ordered CdSe₀.₅Te₀.₅ in P-4m2, -2.4% (001) biaxial strain; HSE06@PBE; theoretical electronic band gap: 1.2 eV
gallium aluminum nitride Ga₅AlN₆ in Cm, +1.2% (001) biaxial strain; PBE; mean atomic volume: 12 A^3/atom
As₂SeS₂, 2D slab; PBE+D3; theoretical electronic band gap: 2.0 eV
1T-HfS₂, +3% (0001) biaxial strain; GW (G₀W₀@PBE); theoretical electronic band gap: 2.0 eV [lab value: unstrained HfS2 (P-3m1): band gap 1.9 eV]
AlGa₂P₂As in Imm2; PBE; E_form: -0.4 eV per atom
vanadium tin sulfide VSnS₄ in P2/m, ε_[001] = +0.8%, uniaxial; r2SCAN; total magnetic moment per atom: 0.2 μB per atom
ordered Ga₀.₅Al₀.₅Sb in P3m1, -1% (11-20) biaxial strain; PBEsol; mean atomic volume: 29 A^3/atom
Zr4S5Se3, sheet, +3.2% biaxial strain in its plane; GFN1-xTB (tight binding) (remark: doubtful); me*: 1.43 m0
Sb2SeTe2, sheet; PET-OMat-S (machine-learned potential); min. optical phonon freq. at Γ (imag. as negative): 46.94 cm^-1
iron zinc carbide Fe₃ZnC in Pm-3m; PBE+D2 (remark: doubtful: it includes the strain energy of another functional's geometry); E_form: 0.0 eV per atom
tetragonal BaPbO3 in I4/mcm; PBEsol; E_form: -1.8 eV per atom
BaCeNCl₃ in Ima2, +1.2% (001) biaxial strain; PBE; cell parameter a: 6.297 Å; cell parameter along the b axis: 6.919 Å; c: 14.70 Å; mass density: 4.125 g/cm3; mean nearest-neighbour (NN) spacing: 2.684 Å; minimum first-shell distance around N: 2.122 Å
V3MoCu2O8 in C2/m; PBE+U; mean atomic volume: 11 A^3/atom
InGa₂P₂As in I-4m2; PBEsol; me*: 0.06 m0
SiC in P3m1, -0.75% (0001) biaxial strain; PBE; ε⊥ (normal to the (0001) plane): 0.144 %
GaBN2 in Pmm2, on the lattice of AlBN2; r2SCAN+D3(BJ); me*: 0.50 m0
rutile-type ZrO₂ in P4₂/mnm; PBE; theoretical minimum direct band gap: 3.483 eV [lab value: ZrO2 (monoclinic, P21/c): smallest direct gap 5.3 eV (electron energy loss spectroscopy)]
Cu2PbO2 in C2/c, -1.5% biaxial strain in the (010) plane; LDA; total energy per atom referenced to zero strain: 1.876 meV atom⁻¹; ⟨σ∥⟩ (tension positive): -1.448 GPa
gallium vanadium carbide GaVC₂ in P3m1, ε_[0001] = +4.5%, uniaxial; PBEsol; cell parameter a: 3.341 Å; c: 9.764 Å; mass density: 5.092 g/cm3; mean nearest-neighbour (NN) spacing: 1.926 Å; minimum first-shell distance around Ga: 1.978 Å; d_max from Ga to its first coordination shell: 2.061 Å
Sn₂GeTe₃ in P-3m1, +1% (11-20) biaxial strain; PBE; ⟨σ∥⟩ (tension positive): 0.884 GPa
Hf2TiCrN4 in P2/m; PBEsol; total magnetic moment per atom: 0.1 μB per atom
ZrSiO4 in F-43m; HSE06; theoretical electronic band gap: 6.4 eV [lab value: ZrSiO4 (phase not stated): band gap 6.5 eV]
ordered LiTa₀.₅Nb₀.₅O₃ in C2, ε_[001] = +3%, uniaxial; PBEsol (remark: doubtful); me*: 3.27 m0
Na in P6₃/mmc; r2SCAN; mean atomic volume: 38 A^3/atom [lab value: volume 37.81 Å³/atom (5 K, diffraction)]